Simulation summary

1. hexagonal hafnium disilicide [P6222, no. 180]: r2SCAN volume 16.0 Å³ per atom [experiment: HfSi2 (Cmcm): volume 16.23 Å³/atom (diffraction)]
2. tetragonal La2IrO5 [I4/m, no. 87]: r2SCAN volume 14.8 Å³ per atom
3. orthorhombic Hf2ZrNiSi4 [Pmm2, no. 25]: PBEsol volume 16.0 Å³ per atom
4. tetragonal CrPb4S2Te3 [I4mm, no. 107]: PBEsol volume 28.6 Å³ per atom
5. TiSnS4 [P-4m2]: PET-OMat-S (machine-learned potential) volume 22.3 Å³ per atom
6. orthorhombic In2PSb [Pmc21, no. 26]: PBEsol volume 29.7 Å³ per atom
7. triclinic BaSi7P10 [P1, no. 1]: r2SCAN volume 20.6 Å³ per atom
8. Al5As3Se3 [Pmm2], at 2 GPa: PBEsol volume 23.0 Å³ per atom
9. trigonal silver aluminium sulfide [P3m1, no. 156]: PET-OMat-S (machine-learned potential) volume 18.7 Å³ per atom [experiment: volume 18.14 Å³/atom (diffraction)]
10. tetragonal Ag2CuSiSe4 [I-42m, no. 121]: SevenNet-0 (machine-learned potential) volume 24.3 Å³ per atom
11. monoclinic SnGe5S2Se4 [C2/m, no. 12]: r2SCAN volume 23.2 Å³ per atom
12. monoclinic SnCo2SeS2 [C2/m, no. 12]: PBEsol volume 16.3 Å³ per atom